Simulation summary

PBEsol+D3(BJ) run on carbon (Fd-3m, cubic), (111) surface, 8.2 Å film with H-terminated surfaces (remark: doubtful) finished: computed Eg = 4.4 eV [lab value: bulk C (diamond, Fd-3m): band gap = 5.5 eV (bulk)]
r2SCAN+D3(BJ)-ATM run on SrIn2P2 (R-3m, rhombohedral), (11-20) surface, d_slab = 6.1 Å finished: ionization potential = 3.7 eV
r2SCAN+D3(BJ)-ATM run on SrPdIn (P-62m, hexagonal), (10-10) surface, d_slab = 6.5 Å finished: work function Φ = 2.5 eV
r2SCAN-L run on TiV2C2 (Immm, orthorhombic) finished: mean density of states in a window of roughly ±0.4 eV centred on EF = 0.453 states/eV per atom
rVV10 run on VPt2S4Te2 (C2/m, monoclinic), 2D sheet, 1-layer (remark: doubtful: the cells may differ in a second way, such as a distortion that only some of them made, so their differences needn't come from the stated change) finished: work function Φ = 5.3 eV
r²SCAN run on TaNb2N3 (Imm2, orthorhombic), neutral N vacancy defect (VN) (site 2 of 4), pure-element reservoirs, 24-atom supercell finished: formation energy = 5.1 eV
PET-MAD-S 1.6 (machine-learned potential) run on Hf5Rh4Cu (P4/mmm, tetragonal) finished: E_form = -0.7 eV atom⁻¹
MGGAC run on SrAuIn (Pnma, orthorhombic), (010) surface, d_slab = 9.5 Å finished: mean density of states in a window of roughly ±0.2 eV centred on EF = 0.456 states/eV per atom
r²SCAN run on RuCo2Ni (R3m), (11-20) surface, 7.6 Å film finished: magnetic moment per atom = 1.4 μ_B/atom
PBEsol run on Co3In2O8 (C2/m, monoclinic), neutral Co vacancy defect (VCo) (site 2 of 2), calculated in a cell of 26 atoms finished: mean density of states in a window of roughly ±0.4 eV centred on EF = 0.480 states/eV per atom, spin polarization near the Fermi level = -55.42 %, total magnetic moment per cell = 4.998 μB, maximum atom-resolved spin moment = 0.943 μB
LDA run on Hf3S3Se2Te (P3m1, trigonal), neutral S-on-Te antisite defect (STe), calculated in a cell of 36 atoms finished: mean density of states in a window of roughly ±0.4 eV centred on EF = 0.156 states/eV per atom
PBEsol+DMFT run on K2TlFeO4 (I-4, tetragonal) (remark: not the ground state) finished: largest local d moment surviving at long times in the paramagnet = 4.624 μB, largest instantaneous d-shell magnetic moment = 4.660 μB
r²SCAN run on Pu5Os3 (C2/c) (remark: doubtful) finished: mean density of states in a window of roughly ±0.4 eV centred on EF = 1.714 states/eV per atom, spin polarization near the Fermi level = 66.42 %, maximum atom-resolved spin moment = 5.103 μB
MS-B86bl run on Hf2Fe3Sn (P6_3/mmc, hexagonal) finished: mean density of states in a window of roughly ±0.4 eV centred on EF = 0.536 states/eV per atom, spin polarization near the Fermi level = -9.41 %, maximum atom-resolved spin moment = 1.800 μB
r²SCAN run on La4PdPt3P2As2O4 (Fmm2, orthorhombic) finished: atomic volume = 18 Å^3/atom
LDA run on Mo3InS3 (P63/m), neutral In interstitial, 28-atom cell (remark: doubtful) finished: total magnetic moment per cell = 0.000 μB, maximum atom-resolved spin moment = 0.000 μB
PET-OMat-S (machine-learned potential) run on InGaNAs (R3m, rhombohedral) finished: atomic volume = 20 Å^3/atom
EV93 run on CoPt2Ni2 (I4mm, tetragonal) finished: mean density of states in a window of roughly ±0.4 eV centred on EF = 1.233 states/eV per atom, spin polarization near the Fermi level = -56.94 %, maximum atom-resolved spin moment = 1.892 μB
optB88-vdW run on Ba2Se3 (P-1), (010) surface, 9.8 Å film finished: E_vac − E_CBM = 2.3 eV
PBEsol run on CeY3S6 (P2_1/m, monoclinic), (010) surface, d_slab = 5.9 Å finished: E_vac − E_CBM = 3.7 eV
r2SCAN+D3(BJ) run on HfZrS4 (C2/c) finished: atomic volume = 23 Å^3/atom
HISS run on lithium peroxide (Pnma, orthorhombic) finished: computed smallest direct gap = 6.828 eV [lab value: LiO (P63/mmc): optical gap = 3.0 eV (powder, 295 K, UV/Vis diffuse reflectance)]
HSE06 run on TiNb5Al2C4 (P3m1, trigonal) finished: mean density of states in a window of roughly ±0.4 eV centred on EF = 0.241 states/eV per atom
r²SCAN run on AgAl (P3m1, trigonal), Au dopant on an Ag site (AuAg) (site 3 of 3), 16.7% Au-doped finished: unit-cell parameter a = 2.948 Å, unit-cell parameter c = 13.20 Å, average distance from the dopant site to its 12 nearest neighbors = 2.875 Å, ΔV/V (per-atom volumes) = 0.208 %
SCAN run on hafnium trisulfide (P2_1/m, monoclinic), Sc dopant on a Hf site (ScHf), on 1 of 8 sublattice sites finished: computed maximum bandgap in the neighbourhood of the Fermi energy = 1.322 eV, computed occupied-unoccupied gap = 0.000 eV [lab value: undoped HfS3 (ZrSe3 type, P21/m): optical gap = 2.8 eV (optical absorption)]
r²SCAN run on ScNiZn3 (Pm-3m, cubic), neutral Zn-on-Ni antisite defect (ZnNi), calculated in a cell of 30 atoms finished: average outward displacement of the defect's nearest neighbors = 0.050 Å, maximum atomic displacement in the host lattice = 0.052 Å
PBEsol run on CaH12O6Cl2 (P321, trigonal), N dopant on an O site (NO) (3-fold site), on 1 of 12 sublattice sites finished: ΔE_sub = 4.4 eV
SevenNet-l3i5 (machine-learned potential) run on TaMoSi (Pnma, orthorhombic) finished: Voigt–Reuss–Hill shear modulus = 71.31 GPa, Hill-averaged Young's modulus = 192.1 GPa, Poisson's ratio (Voigt–Reuss–Hill average) = 0.347, longitudinal acoustic velocity (polycrystalline average) = 5.314 km s⁻¹, polycrystalline shear wave velocity = 2.571 km s⁻¹, elastic Debye temperature θD = 343.9 K
r²SCAN run on La3Zn2Al (P4/mmm, tetragonal), (110) surface, d_slab = 10.4 Å finished: work function Φ = 2.9 eV
r2SCAN+D3(BJ)-ATM run on CdHgSSe (P3m1) finished: E_form = -0.5 eV atom⁻¹
MS1 run on Rb5AgAs2 (R-3m), (11-20) surface, 8.9 Å film (remark: doubtful: the gap is so narrow that the bands may be crossed or inverted) finished: computed Eg = 0.1 eV
PBEsol run on Y2MnS4 (Cmc2_1, orthorhombic), neutral Y vacancy defect (VY) (7-fold site), calculated in a cell of 28 atoms (remark: not the ground state; doubtful: the moment doesn't fit the electron count, so bands are partly filled on this k-mesh) finished: mean density of states in a window of roughly ±0.4 eV centred on EF = 0.301 states/eV per atom, spin polarization near the Fermi level = 57.16 %, total magnetic moment per cell = 16.66 μB, maximum atom-resolved spin moment = 4.122 μB